Calculated properties

According to DFT-PBEsol, α-Ta3Ge (+1.5% biaxial strain in the (001) plane) has a density of states within about 0.4 eV of the Fermi level of 0.666 states/eV per atom, an energy relative to the unstrained cell of 8.604 meV/atom and a mean in-plane stress, positive in tension of 5.456 GPa.
At the vdW-DF2 level, tetragonal ZrTiIr4Cu2 [P4/mmm] (at 2 GPa) shows a density of states within about 0.4 eV of the Fermi level of 0.734 states/eV per atom.
At the DFT-r2SCAN level, rhombohedral Mn3Cr5Fe3Si5 [R3m] (+3% biaxial strain in the (0001) plane) (remark: doubtful: the cells may be in different spin or electronic states, so their differences needn't come from the stated change) shows a density of states within about 0.4 eV of the Fermi level of 0.588 states/eV per atom.
At the PBEsol+SOC level, NpGa3 [P4/mmm] (remark: not the ground state) shows a density of states within about 0.4 eV of the Fermi level of 1.522 states/eV per atom, a largest spin moment on one atom of 3.023 μB and a largest orbital moment on one atom, in size of 3.008 μB. Experiment gives NpGa3 (Pm-3m) an ordered moment of 1.56 μB (polycrystal, for Np, 237Np Mössbauer hyperfine field).
At the DFT (LDA) level, trigonal HfSnTe4 [P-3m1] (at 8 GPa) shows a density of states within about 0.4 eV of the Fermi level of 0.416 states/eV per atom.
At the DFT-r2SCAN level, tetragonal FeRh2In [P4/mmm] (spins parallel) shows a density of states within about 0.4 eV of the Fermi level of 0.556 states/eV per atom, a spin polarisation near the Fermi level of -50.79 % and a largest spin moment on one atom of 3.405 μB.
At the DFT-HSE06 level, hexagonal Cr3AlN2 [P6_3/mmc] shows a density of states within about 0.4 eV of the Fermi level of 0.259 states/eV per atom, a spin polarisation near the Fermi level of 13.08 % and a largest spin moment on one atom of 2.686 μB.
At the DFT-PBEsol level, orthorhombic CaPdPb4 [Cmcm] shows a density of states within about 0.4 eV of the Fermi level of 0.485 states/eV per atom.
According to GFN1-xTB (tight binding), orthorhombic MoNbS4 [Pmma] has a density of states within about 0.4 eV of the Fermi level of 0.643 states/eV per atom and a highest zone-centre vibration of the computed cell of 370.2 cm⁻¹.
At the DFT-PBEsol level, r-TiAl2 shows a density of states within about 0.4 eV of the Fermi level of 0.457 states/eV per atom.
According to DFT-PBEsol, orthorhombic Mg12Ag2AlGa [Cmmm] (+1% biaxial strain in the (001) plane, other dimensions held) has a density of states within about 0.4 eV of the Fermi level of 0.387 states/eV per atom, an energy relative to the unstrained cell of 1.175 meV/atom and a mean in-plane stress, positive in tension of 0.923 GPa.
At the SG4 level, tetragonal Mo4CrSi3 [I4/mcm] shows a density of states within about 0.4 eV of the Fermi level of 0.695 states/eV per atom.
At the r2SCAN+rVV10 level, monoclinic Y4CoNi3Ga8 [Cm] shows a density of states within about 0.4 eV of the Fermi level of 0.484 states/eV per atom.
At the DFT-r2SCAN level, monoclinic Ir8Ni3 [C2/m] (+0.75% uniaxial strain along [001]) shows a density of states within about 0.4 eV of the Fermi level of 1.157 states/eV per atom, an energy relative to the unstrained cell of 0.763 meV/atom and a uniaxial stress, positive in tension of 2.524 GPa.
According to SOGGA, monoclinic Ir4Rh2NiAl7 [C2/m] has a density of states within about 0.4 eV of the Fermi level of 0.356 states/eV per atom.
According to BLYP, trigonal In3AsSb2 [P-3m1] (+0.8% uniaxial strain along [0001]) has a density of states within about 0.4 eV of the Fermi level of 0.547 states/eV per atom.
At the DFT-r2SCAN level, orthorhombic Zr3Pt4Ge4 [Immm] (on the lattice of Zr3Ni4Ge4) shows a density of states within about 0.4 eV of the Fermi level of 0.252 states/eV per atom.
According to DFT-r2SCAN, TiCuAg [P6/mmm] has a density of states within about 0.4 eV of the Fermi level of 0.708 states/eV per atom.
According to v2-sregTM, TiCr2NbO8 [C222] has a density of states within about 0.4 eV of the Fermi level of 0.202 states/eV per atom, a spin polarisation near the Fermi level of 99.91 % and a largest spin moment on one atom of 2.389 μB.
At the DFT-HSE06 level, monoclinic Y3ScPt4Ag4 [Cm] shows a density of states within about 0.4 eV of the Fermi level of 0.404 states/eV per atom.
At the TASK level, hexagonal PuMn2 [P6_3/mmc] (remark: doubtful: the cells may be in different spin or electronic states, so their differences needn't come from the stated change) shows a density of states within about 0.4 eV of the Fermi level of 1.752 states/eV per atom, a spin polarisation near the Fermi level of 49.13 % and a largest spin moment on one atom of 5.119 μB.
According to r2SCAN+rVV10, monoclinic Ag2Sb2MnTe6 [C2/m] has a density of states within about 0.4 eV of the Fermi level of 0.396 states/eV per atom, a spin polarisation near the Fermi level of 36.51 % and a largest spin moment on one atom of 4.233 μB.
According to DFT-PBEsol, monoclinic In2GaAs3 [C2/m] (-2% biaxial strain in the (001) plane) has a density of states within about 0.4 eV of the Fermi level of 0.331 states/eV per atom, an energy relative to the unstrained cell of 9.347 meV/atom and a mean in-plane stress, positive in tension of -3.520 GPa.
According to rev-vdW-DF2, triclinic Zr3SnSe6Te2 [P1] has a density of states within about 0.4 eV of the Fermi level of 0.302 states/eV per atom.
According to DFT-r2SCAN, tetragonal PbTa7O9 [P4/mmm] has a density of states within about 0.4 eV of the Fermi level of 0.208 states/eV per atom, a shear modulus (Hill average) of 129.5 GPa, a Young's modulus (Hill average) of 328.5 GPa, an elastic constant C11 of 537.6 GPa, an elastic constant C12 of 112.2 GPa and an elastic constant C13 of 116.5 GPa.
According to WC, orthorhombic HfCuPb [Pnma] (+2% biaxial strain in the (100) plane) has a density of states within about 0.4 eV of the Fermi level of 0.532 states/eV per atom.
At the MS-B86bl level, orthorhombic Ba5ZnCd5 [Amm2] shows a density of states within about 0.4 eV of the Fermi level of 0.879 states/eV per atom.
At the DFT (LDA) level, WHfS2Te2 [P-3m1] (at 4.5 GPa) shows a density of states within about 0.4 eV of the Fermi level of 0.425 states/eV per atom.
At the SG4 level, tetragonal Ba7Sb3N2 [I4/mmm] shows a density of states within about 0.4 eV of the Fermi level of 0.534 states/eV per atom.
At the OFR2 level, trigonal Hf3TiC2S2 [P-3m1] (+1.2% biaxial strain in the (0001) plane) (remark: doubtful: the average over energy may be far from the value at the Fermi level itself, and can even change the other way) shows a density of states within about 0.4 eV of the Fermi level of 0.239 states/eV per atom.
At the HISS+SOC level, tetragonal Mg2Cu2BiSb [P-4m2] shows a density of states within about 0.4 eV of the Fermi level of 0.103 states/eV per atom.
According to DFT-HSE06, Sn2CdS3 [I4/mmm] (I4mm order) has a density of states within about 0.4 eV of the Fermi level of 0.035 states/eV per atom.